Simulation summary

Task: estimate the DFT (LDA) result for TaTiSi4 (F222, No. 22).
Answer: density of states within about 0.2 eV of the Fermi level 0.264 states/eV per atom

Task: estimate the DFT-r2SCAN result for a Ti2ZrN3(10-10) slab (P-3m1, No. 164) (thickness t = 10.6 Å).
Answer: density of states within about 0.2 eV of the Fermi level 0.451 states/eV per atom

Task: estimate the DFT-PBEsol result for a Co3PtPd2O6(100) slab (C2/m, No. 12) (thickness t = 14.7 Å).
Answer: density of states within about 0.2 eV of the Fermi level 0.441 states/eV per atom

Task: estimate the DFT-PBEsol result for a RhSi(001) slab (P21/c, No. 14) (thickness t = 7.7 Å).
Answer: density of states within about 0.2 eV of the Fermi level 0.397 states/eV per atom

Q: What does DFT (LDA) give for a RuNiCo(010) slab (Imm2, No. 44) (thickness t = 8.8 Å)?
A: The density of states within about 0.2 eV of the Fermi level is 1.642 states/eV per atom.

Task: estimate the DFT-PBE result for NiPtGeSi (Pmn21).
Answer: density of states within about 0.2 eV of the Fermi level 0.305 states/eV per atom, shear modulus (Hill average) 58.60 GPa, Young's modulus (Hill average) 154.7 GPa, Poisson's ratio (Hill average) 0.320, longitudinal speed of sound in a polycrystal 4.719 km/s and transverse speed of sound in a polycrystal 2.427 km/s

Task: estimate the DFT (LDA) result for the (110) surface of AlFe (Pm-3m) (8.0 Å film).
Answer: density of states within about 0.2 eV of the Fermi level 1.097 states/eV per atom, spin polarisation near the Fermi level -60.56 % and largest spin moment on one atom 1.761 μB

Task: estimate the DFT-PBE result for a Pd3Al2(110) slab (I4/mmm, No. 139) (thickness t = 8.7 Å) (remark: doubtful).
Answer: density of states within about 0.2 eV of the Fermi level 0.326 states/eV per atom

Q: What does DFT (LDA) give for a 2D sheet of MoTaS4 (Pmmn, No. 59) (2L)?
A: The density of states within about 0.2 eV of the Fermi level is 0.446 states/eV per atom.

Task: estimate the DFT-PBE result for a (11-20) film of TiTaC (about 9 Å thick, with Al for the outermost Ta).
Answer: density of states within about 0.2 eV of the Fermi level 0.580 states/eV per atom

Q: What does DFT-PBEsol give for a (010) film of TiSi (about 8 Å thick, with Hf for the outermost Ti)?
A: The density of states within about 0.2 eV of the Fermi level is 0.615 states/eV per atom.

Q: What does DFT-PBEsol give for a slab model of the (11-20) surface of NbN (around 8 angstroms thick, outermost niobium swapped out for hafnium)?
A: The density of states within about 0.2 eV of the Fermi level is 0.614 states/eV per atom.

Task: estimate the RPBE result for a body-centered cubic K(111) slab (thickness t = 16.6 Å) (remark: doubtful).
Answer: density of states within about 0.2 eV of the Fermi level 0.862 states/eV per atom

Task: estimate the PW91 result for NiCoMn2 (P4/mmm, No. 123).
Answer: density of states within about 0.2 eV of the Fermi level 0.743 states/eV per atom, mean Fermi velocity 2.663 10⁵ m/s, spin polarisation near the Fermi level 44.96 % and largest spin moment on one atom 3.180 μB

Q: What does DFT-PBE give for the (0001) surface of hcp Sc (P63/mmc) (15.3 Å film)?
A: The density of states within about 0.2 eV of the Fermi level is 2.376 states/eV per atom.

Q: What does DFT-PBE give for a VTiO4(100) slab (Cmmm, No. 65) (thickness t = 12.9 Å)?
A: The density of states within about 0.2 eV of the Fermi level is 0.278 states/eV per atom, the spin polarisation near the Fermi level is 99.59 % and the largest spin moment on one atom is 0.944 μB.

Q: What does DFT-PBE give for a NiCoGeSi(010) slab (P21/m, No. 11) (thickness t = 6.5 Å)?
A: The density of states within about 0.2 eV of the Fermi level is 0.661 states/eV per atom.

Task: estimate the DFT (LDA) result for Al2NiCo (P21, No. 4).
Answer: density of states within about 0.2 eV of the Fermi level 0.793 states/eV per atom

Q: What does DFT-PBEsol give for a FeCo(001) slab (Imma, No. 74) (thickness t = 15.9 Å)?
A: The density of states within about 0.2 eV of the Fermi level is 0.777 states/eV per atom, the spin polarisation near the Fermi level is -55.14 % and the largest spin moment on one atom is 2.816 μB.

Q: What does DFT-PBEsol give for HfTiCN (P4/mmm, No. 123)?
A: The density of states within about 0.2 eV of the Fermi level is 0.310 states/eV per atom and the mean Fermi velocity is 6.456 10⁵ m/s.

Task: estimate the DFT-PBEsol result for a MoTi2Si6(001) slab (C222, No. 21) (thickness t = 6.5 Å).
Answer: density of states within about 0.2 eV of the Fermi level 0.864 states/eV per atom

Q: What does DFT-PBEsol give for an AlMnVB2(010) slab (Amm2, No. 38) (thickness t = 7.3 Å) (remark: doubtful)?
A: The density of states within about 0.2 eV of the Fermi level is 0.868 states/eV per atom.

Q: What does DFT-PBE give for a Co2CaAs2(101) slab (I4/mmm, No. 139) (thickness t = 3.7 Å)?
A: The density of states within about 0.2 eV of the Fermi level is 0.751 states/eV per atom and the largest spin moment on one atom is 0.000 μB.

Task: estimate the optB88-vdW result for an Ir2B3(100) slab (C2/m, No. 12) (thickness t = 20.9 Å).
Answer: density of states within about 0.2 eV of the Fermi level 0.284 states/eV per atom

Q: What does DFT-PBE give for SrAu2As2 (P4/nmm)?
A: The density of states within about 0.2 eV of the Fermi level is 0.369 states/eV per atom.

Task: estimate the r²SCAN+SOC result for a PaC2(001) slab (I4/mmm, No. 139) (thickness t = 9.1 Å).
Answer: density of states within about 0.2 eV of the Fermi level 0.744 states/eV per atom

Task: estimate the DFT-PBE result for a rock-salt ScSb(001) slab (Fm-3m, No. 225) (thickness t = 11.8 Å).
Answer: density of states within about 0.2 eV of the Fermi level 0.177 states/eV per atom

Task: estimate the DFT (LDA) result for NiCo2Si6 (Immm, No. 71).
Answer: density of states within about 0.2 eV of the Fermi level 0.207 states/eV per atom

Task: estimate the DFT-PBEsol result for InSc2 (P63/mmc, No. 194).
Answer: density of states within about 0.2 eV of the Fermi level 1.352 states/eV per atom

Task: estimate the DFT-PBE result for a D023 Al3Zr(100) slab (thickness t = 6.0 Å).
Answer: density of states within about 0.2 eV of the Fermi level 0.687 states/eV per atom

Task: estimate the DFT-PBE result for a NiIrSi2(010) slab (Pmc21, No. 26) (thickness t = 17.9 Å).
Answer: density of states within about 0.2 eV of the Fermi level 0.323 states/eV per atom

Experimentally, FeI2 (P-3m1) has an ordered moment of 3.7 μB (for Fe).
Q: What does DFT (LDA) give for CdI2-type FeI2 (remark: not the ground state)?
A: The density of states within about 0.2 eV of the Fermi level is 1.300 states/eV per atom, the mean Fermi velocity is 0.819 10⁵ m/s, the spin polarisation near the Fermi level is -99.29 % and the largest spin moment on one atom is 3.449 μB.